Simulation summary

ZrW8Al (R-3m), no spin / PBE / atomic volume: 16.5 Å³ per atom
trigonal BaMg2Sb2 (P-3m1) / PBE / atomic volume: 32.9 Å³ per atom; vs lab value: volume = 31.92 Å³/atom (diffraction)
monoclinic Na2LiLuI6 (C2) / r²SCAN / atomic volume: 38.5 Å³ per atom
rhombohedral LaAlF6 (R-3m) / HSE06 / atomic volume: 11.6 Å³ per atom
LuAuSi (P63mc), no spin / r²SCAN / atomic volume: 19.2 Å³ per atom; vs lab value: LuAuSi (P-6m2): volume = 18.79 Å³/atom (diffraction)
Mg3AsN (Imma) / r²SCAN / atomic volume: 14.9 Å³ per atom
tetragonal Li3Pt2Cu3Au4 (P4/mmm) / r²SCAN / atomic volume: 14.1 Å³ per atom
CoSc2CrO6 (R3) / PBE / atomic volume: 10.4 Å³ per atom
monoclinic K2FeO3 (P2_1/c) / r²SCAN+U / atomic volume: 15.4 Å³ per atom
tetragonal Cd2GeSiP4 (I-4) / r²SCAN / atomic volume: 21.8 Å³ per atom
YAsSe (Pnma) / PBE / atomic volume: 22.6 Å³ per atom
rhombohedral Cs4SnCl6 (R-3c) / r²SCAN+rVV10 / atomic volume: 36.6 Å³ per atom
orthorhombic La2PtSi3 (C222_1) / r²SCAN / atomic volume: 21.8 Å³ per atom
hexagonal LiTh2Co3 (P6_3/mmc) / r²SCAN / atomic volume: 17.1 Å³ per atom
hexagonal Cs3NaS (P6_3/mmc) / PBE / atomic volume: 71.6 Å³ per atom
tetragonal CsKZnTe2 (I4mm) / r²SCAN / atomic volume: 50.4 Å³ per atom
cubic U3Sb4 (I-43d) / r²SCAN / atomic volume: 28.4 Å³ per atom; vs lab value: volume = 27.02 Å³/atom (diffraction)
orthorhombic TiO(SO4) (Pnma) / HSE06 / atomic volume: 13.7 Å³ per atom; vs lab value: volume = 12.95 Å³/atom (298 K, diffraction)
NaCl-type NaBr / PBE / atomic volume: 27.5 Å³ per atom; vs lab value: volume = 26.65 Å³/atom (305 K, diffraction)
hexagonal Lu2(O2)3 (P6_3/mmc) / r²SCAN / atomic volume: 22.9 Å³ per atom
CsFeI4 (I-4) / r²SCAN+U+rVV10 / atomic volume: 42.6 Å³ per atom; vs lab value: CsFeI4 (P21/c): volume = 43.56 Å³/atom (diffraction)
tetragonal BaNiS2 (P4/nmm) / r²SCAN+rVV10 / atomic volume: 21.9 Å³ per atom; vs lab value: volume = 21.82 Å³/atom (diffraction)
orthorhombic BOF (Pna2_1) / r²SCAN+D4 / atomic volume: 11.6 Å³ per atom
orthorhombic La4O4Se3 (Amm2) / PBE / atomic volume: 21.4 Å³ per atom; vs lab value: volume = 21.19 Å³/atom (diffraction)
trigonal Zr5B4Cl (P-3m1) / PBE / atomic volume: 15.6 Å³ per atom
KCr3S5 (C2/m) / r²SCAN / atomic volume: 19.6 Å³ per atom
CaUF5 (P4/mmm) / r²SCAN / atomic volume: 12.6 Å³ per atom
monoclinic Pb2(IO3)F3 (C2/m) / r²SCAN+rVV10 / atomic volume: 17.4 Å³ per atom
tetragonal Rb5CuO2S (P4/mmm) / r²SCAN+rVV10 / atomic volume: 29.8 Å³ per atom
GeV4S8 (F-43m) / r²SCAN / atomic volume: 18.1 Å³ per atom
tetragonal Hf3Ga9Ge2 (P4/mmm) / PBE / atomic volume: 17.9 Å³ per atom
tetragonal Be4B (P4/nmm) / PBE / atomic volume: 7.8 Å³ per atom; vs lab value: volume = 8.00 Å³/atom (diffraction)